First-principles data

crystal  symmetry  method  remark  result  experiment
(12-32)-oriented rhombohedral Sc3CrO6 surface  R-3  DFT-r2SCAN  -  surface energy 1.7 J/m²  -
trigonal Sc3AsS2  P-3m1  DFT-r2SCAN  -  energy of formation -1.9 eV per atom  -
Rb2CoF4  I4/mmm  r²SCAN with the gap of HSE06, with independent particles  -  film's extinction coefficient k at 248 nm 0.00; film's refractive index n at 248 nm 1.50  -
rhombohedral BiSbTe3  R3m  Boltzmann equation in r²SCAN+rVV10  -  share of the lattice thermal conductivity that is tunnelling between modes at 300 K by the Boltzmann equation in r2SCAN 7.57 %; ratio of the best direction's lattice thermal conductivity to the worst's at 300 K by the Boltzmann equation in r2SCAN 2.96; lattice thermal conductivity in its worst direction at 300 K by the Boltzmann equation in r2SCAN 0.62 W/(m K); mean width of the phonons, as a share of their frequency, at 300 K by the Boltzmann equation in r2SCAN 2.78 %; mean lattice thermal conductivity in r2SCAN with dispersion forces at 300 K 1.44 W/(m K)  BiSbTe3 (R-3m): thermal conductivity 1 W/(m K) (lattice part, p-type)
rhombohedral Sr6CaSn(BO3)6  R-3  DFT-r2SCAN  -  density 4.28 g/cm³; energy above competing phases -5 meV/atom; cohesive energy 6.23 eV/atom  -
tetragonal In2AsP  P-4m2  r²SCAN+rVV10  -  lattice thermal conductivity in its best direction at 300 K by the Boltzmann equation in r2SCAN 38.68 W/(m K)  -
orthorhombic Mn5SiC  Cmcm  DFT-r2SCAN  -  volume 11 Å³ per atom  Mn5SiC (Cmc21): volume 11.16 Å³/atom (diffraction)
rhombohedral CsErSe2  R-3m  r²SCAN+rVV10  4f moments left out  net moment 0.0 μB per atom  -
monoclinic lead chromate oxide  C2/m  a fit to the RPA's screening (on r²SCAN's bands)  -  inverse range of the screening 1.28 Å⁻¹  -
orthorhombic Bi3Te  Pmmm  DFT (LDA)  -  density 9.72 g/cm³; energy above competing phases 55 meV/atom; states at Fermi level 0.62 per eV per atom  -
tetragonal ZnBeSe2  I-42d  HISS  -  computed band gap by HISS 3.94 eV; computed excess of the least direct gap over the band gap by HISS 0.00 eV  -
(112)-oriented tetragonal Nb4ZnSi surface  P4/mcc  DFT-r2SCAN  -  work function 4.1 eV  -